Simulation summary

At the r2SCAN+U level, rhombohedral Mg4CdZnNiO7 [R3m] shows a volume of 9.9 Å³ per atom. According to r2SCAN+rVV10, tetragonal Th6Ir2O8H9 [P4/m] has a density of 10.97 g/cm³, an energy above competing phases of 10 meV/atom, a cohesive energy of 6.18 eV/atom and a states at Fermi level of 0.10 per eV per atom. At the r2SCAN level, Y2MgC2 [I4/mmm] (remark: the magnetic order is undecided) shows a largest atomic moment of 0.03 μB, a magnetisation of 0.06 T and a size of the spin polarisation at Fermi level of 51 %. At the r2SCAN+U level, NiO [Fm-3m] shows a spin polarisation of a current along its best direction of 0.00 %, a largest altermagnetic splitting of 0.00 eV and a mean altermagnetic splitting of 0.000 eV. At the r2SCAN level, Sr4ZnO5 [P-1] shows a net moment of 0.00 μB per atom. At the r2SCAN level, YRhHgZn3 [R3m] shows a shear modulus of 51 GPa and a Young's modulus of 132 GPa. At the r2SCAN level, triclinic Ga5RuO4 [P1] shows a largest atomic moment of 0.25 μB, a magnetisation of 0.00 T, a size of the spin polarisation at Fermi level of 0.00 % and a lead of parallel spins over the best other order of -5 meV per magnetic atom. At the r2SCAN level, tetragonal Mn2TaO6 [P4_2nm] shows a shear modulus of 87 GPa and a Young's modulus of 230 GPa. According to r2SCAN, tetragonal Fe20Be20AlSi19 [P4] has a density of 5.37 g/cm³, an energy above competing phases of 31 meV/atom, a cohesive energy of 4.60 eV/atom and a states at Fermi level of 0.17 per eV per atom. In the lab, CsIO3 (R3m) shows a band gap of 4.2 eV (powder). According to r2SCANh, rhombohedral CsIO3 [R3m] has a calculated band gap of 4.29 eV. At the r2SCAN+U+rVV10 level, monoclinic Ca2Cu5O7 [P2/m] shows a density of 5.14 g/cm³ and an energy above competing phases of 65 meV/atom. At the r2SCAN level, the (122) surface of Mn5CoGe2 [Amm2] shows a surface energy of 1.38 J/m². According to r2SCAN+U+rVV10, monoclinic Mo2O2BrCl5 [Cm] has an energy of formation of -1.22 eV per atom. At the r2SCAN level, the (102) surface of Mo3Mn [P4/mmm] shows a work function of 4.59 eV. At the r2SCAN+D4 level, rhombohedral La2PtBiSb [R3m] shows a density of 9.00 g/cm³, an energy above competing phases of 23 meV/atom and a states at Fermi level of 0.16 per eV per atom. According to r2SCAN, La3Th3PaO13 [R3m] has a net moment of 0.00 μB per atom.